CHGNet 0.3.0+D3(BJ) (machine-learned potential) gives inverse perovskite Sr$_3$GeO in Pnma, #62 (+1.5% (001) biaxial strain) a cell volume per atom of 25.8 Å³/atom. Experiment gives unstrained Sr3GeO (Pnma) a volume of 25.73 Å³/atom (diffraction).
CHGNet 0.3.0 (machine-learned potential) gives Fe$_8$Pt$_6$CoPd in P-1, #2 (pressurized to 5 GPa) a cell volume per atom of 13.0 Å³/atom.
HSE06 predicts that Ni$_4$ZnGaN$_2$ in P-6m2, #187 has a cell volume per atom of 10.5 Å³/atom.
r2SCAN predicts that Ti$_4$InC$_2$O in P-6m2, #187 has a cell volume per atom of 12.4 Å³/atom.
MACE-MPA-0 (machine-learned potential) predicts that Pd$_9$NiAg$_2$ in P4/mmm, #123 (-1% (001) biaxial strain) has a cell volume per atom of 15.4 Å³/atom.
r2SCAN gives Al$_3$In$_3$P$_2$Bi$_3$Sb in Pmm2, #25 a cell volume per atom of 30.1 Å³/atom.
MACE-MPA-0 (machine-learned potential) gives Rb2PbCd2Se4 in C2/m (at 4 GPa) a cell volume per atom of 28.6 Å³/atom.
r2SCAN predicts that YZnPb in P6$_3$/mmc, #194 (-1.5% (11-20) biaxial strain) has a cell volume per atom of 23.6 Å³/atom.
SOGGA predicts that PbSn$_2$ZnTe$_4$ in P4mm, #99 has a cell volume per atom of 29.2 Å³/atom.
PBEsol predicts that lutetium(III) bromide (LuBr$_3$) in P6$_3$/m, #176 has a cell volume per atom of 32.0 Å³/atom.
PET-OMat-S (machine-learned potential) predicts that YAlGeO$_5$ in Pbam, #55 (+3% (010) biaxial strain) has a cell volume per atom of 11.3 Å³/atom.
r2SCAN gives BaScB$_2$O$_6$ in R-3, #148 (-2% uniaxial deformation along [1-100]) a cell volume per atom of 13.1 Å³/atom.